Computed values

| Formula | Space group | System | experimental value | Method | Remark | Result |
|---|---|---|---|---|---|---|
| Si3C2Ge | P3m1 | at 2 GPa | - | GFN1-xTB (tight binding) | doubtful: it relaxed to a cell whose proportions differ from the given one's by over 8% | DOS near E_F (about ±0.2 eV) 0.113 states/eV per atom |
| Mg3ZnO4 (magnesium zinc oxide) | Pm-3m | - | - | DFT (PBE) | without LO-TO splitting | top zone-centre optical mode 506 cm^-1 |
| vanadium(III) oxybromide | - | two-dimensional (2D) nanosheet | - | LDA+U | - | magnetic moment per atom 0.67 μ_B/atom |
| TaMoS2Se2 | - | sheet | - | PW91 | doubtful | work function Φ 5.68 eV |
| Zn5SSe3Te | Imm2 | -0.8% biaxial strain parallel to (001) | - | DFT (PBE) | doubtful | one-third of the trace of the high-frequency dielectric tensor 7.465; direction-averaged n(0) 2.732 |
| InB7N8 | Amm2 | under 4 GPa | - | DFT-LDA | - | average volume per atom 8.9 Å^3/atom |
| Ga5P2As2Sb | R3m | -1.6% biaxial strain parallel to (10-10) | - | DFT (PBE) | - | average volume per atom 23.2 Å^3/atom |
| CSi7 | P3m1 | at 1.5 GPa | - | DFT (PBEsol) | - | DOS near E_F (about ±0.2 eV) 0.108 states/eV per atom |
| Bi2BrICl4 | - | two-dimensional (2D) nanosheet | - | DFT (PBE) | doubtful | valence band maximum below the vacuum level 7.25 eV |
| rhombohedral KNbO3 | R3m | +1% uniaxial strain along [11-20] | - | HSE06@PBE | - | calculated bandgap energy 4.12 eV |
| In2GaSeS3 | P3m1 | under 3 GPa | - | PBE+D3(BJ) | - | DOS near E_F (about ±0.2 eV) 0.442 states/eV per atom |
| o-phosphorus pentoxide | - | - | a = 8.115, b = 16.314, c = 5.265 Å (diffraction, on the paper's own axes), density = 2.72 g/cm³ (O-form, orthorhombic) | r2SCAN meta-GGA | - | unit-cell parameter a 8.131 Å; unit-cell parameter b 16.32 Å; lattice parameter c 5.267 Å; density ρ 2.698 g/cm³; mean distance to the closest neighbouring atom 1.499 Å |
| CuInSSe | I212121 | -3% biaxial strain parallel to (001) | - | DFT-LDA | - | maximum first-shell bond length around selenium 2.561 Å; strain component in the direction normal to (001) 3.997 % |
| SiGa | I-4m2 | - | - | PW91 | - | DOS near E_F (about ±0.2 eV) 0.455 states/eV per atom; mean carrier speed at the Fermi energy 11.19 10⁵ m/s |
| Mo-Co-Al compound MoCo2Al | P4/mmm | - | - | r2SCAN meta-GGA | doubtful: it relaxed to a cell whose proportions differ from the given one's by over 8% | average volume per atom 12.7 Å^3/atom |
| GaBAsSb | R3m | - | - | rev-vdW-DF2 | - | E_form 0.22 eV per atom |